Ti5WO13 (P-1)
functional: r²SCAN
rigidity modulus: 90 GPa
Young's modulus: 228 GPa

Ni4ZnAl2Ge (I4/mmm)
functional: r²SCAN
formation energy per atom: -0.4 eV per atom

Ba2BiAlTe2Se3 (Pnma)
functional: r²SCAN
net spin moment: 0.0 μB per atom

Nb6SnAs (F4132)
functional: anisotropic Eliashberg theory in r²SCAN
anisotropic Eliashberg T_c (r2SCAN): 11.7 K

GeSi3C4 (Pmn21)
functional: r²SCAN
formation energy per atom: -0.1 eV per atom

AlSBr (Pna21)
functional: HSE06+D3
net spin moment: 0.0 μB per atom

ScSbS3 (Pnma)
functional: r²SCANh
calculated electronic band gap: 2.0 eV

AgCd2AlS4 (I-42m)
functional: evGW0 from r²SCAN
minimum vertical QP gap in eigenvalue-only self-consistent GW with fixed W (evGW0): 2.93 eV

Nb6InSb (Pm-3), (2 2 1)-oriented surface
functional: PBEsol
surface formation energy: 2.2 J m⁻²

ScB12 (Fm-3m)
functional: Meep, on r²SCAN
WGP ER (λ = 365 nm): 26.2 dB
WGP transmittance at 365 nm: 66 %

GaAlTeO6 (Cmmm)
functional: HSE06
formation energy per atom: -1.9 eV per atom

Ba2Si3Te2O12 (Fdd2)
functional: r²SCAN
formation energy per atom: -2.5 eV per atom

NaGaSe2 (I-42d)
functional: r²SCANh
formation energy per atom: -1.1 eV per atom

AgO2 (P42/mnm), (210) surface
functional: r²SCAN
work function: 6.3 eV

calcium metaborate-I
functional: r²SCAN+rVV10
mean atomic volume: 11 Å³/atom
measured: volume 10.98 Å³/atom (diffraction)

Ti3O4(TeO3)2 (P-1)
functional: HSE06
remark: without LO-TO splitting
highest Γ-point phonon frequency: 862 cm⁻¹

Ba2Ni2Cu (P-3m1), (0001)-oriented surface, spin-restricted
functional: r²SCAN
surface formation energy: 0.3 J m⁻²

Zn3HfTaN5 (P21)
functional: r²SCAN
mean atomic volume: 13 Å³/atom

KFeO2 (Pna21)
functional: r²SCAN+U, with HSE06's ε∞
static ε_r: 8

C54 titanium disilicide, (1 0 1)-oriented surface
functional: r²SCAN
surface formation energy: 2.0 J m⁻²

K2Ni2O3 (I213)
functional: r²SCAN+U
bulk modulus B_0: 37 GPa

Mg3As2I12 (P-3), (10-13)-oriented surface
functional: r²SCAN
surface formation energy: 0.1 J m⁻²

Li3Zr4Ni4In3Sn (R3m)
functional: HSE06
calculated electronic band gap: 0.7 eV

CuPt-type PtAg
functional: r²SCAN
net spin moment: 0.0 μB per atom